Calculated properties

1. RuPt (P-6m2): DFT (PBEsol) volume 14.2 A^3/atom
2. Ge2Sn (P-3m1): DFT-LDA volume 25.5 A^3/atom
3. Ba3ZrTi2O9 (Pmm2), ε_biax = +2.4% in the (001) plane: rigid-ion Morse (force field) (remark: doubtful) volume 14.0 A^3/atom
4. PdCr2RuP4 (P-3m1), ε_biax = -2.4% in the (0001) plane: DFT (PBE) volume 13.6 A^3/atom
5. CuCo5Te8 (F-43m): vdW-DF-C09 volume 21.2 A^3/atom
6. SRO327 (I4/mmm): DFT (PBE) volume 13.4 A^3/atom [experiment: volume = 12.96 Å³/atom (diffraction)]
7. In2GaAlN4 (Pm), ε_biax = +2% in the (010) plane: GFN1-xTB (tight binding) volume 15.1 A^3/atom
8. SnSi5Ge6 (P3m1), ε_biax = -1.5% in the (0001) plane: GFN1-xTB (tight binding) volume 23.3 A^3/atom
9. beta-Cu2HgI4 (I-42m), +2.4% biaxial strain in the (100) plane: DFT (PBEsol) volume 32.4 A^3/atom [experiment: unstrained Cu2HgI4 (I-42m): volume = 32.45 Å³/atom (diffraction)]
10. Hf2WTiO8 (Pm), -2.4% biaxial strain in the (001) plane: DFT (PBEsol) volume 11.4 A^3/atom
11. zinc-blende SiGe (F-43m), at 3 GPa: DFT (PBEsol) volume 20.7 A^3/atom
12. TlGaBi2 (P4/mmm): PET-OMAD-S (machine-learned potential) volume 27.6 A^3/atom
13. sapphire (aluminium oxide): DFT (PBEsol) volume 8.6 A^3/atom [experiment: volume = 8.47 Å³/atom (300 K, diffraction)]
14. Sn4Ge2SeTe5 (P3m1), -1.5% biaxial strain in the (0001) plane: DFT (PBEsol) volume 28.2 A^3/atom
15. rutile tin(IV) oxide, -3% [001] uniaxial strain: DFT (PBEsol) volume 12.1 A^3/atom [experiment: unstrained SnO2 (P42/mnm): volume = 11.91 Å³/atom (diffraction)]
16. Ag2NiSn (P4/nmm), ε_biax = -3% in the (001) plane: DFT (PBEsol) volume 16.0 A^3/atom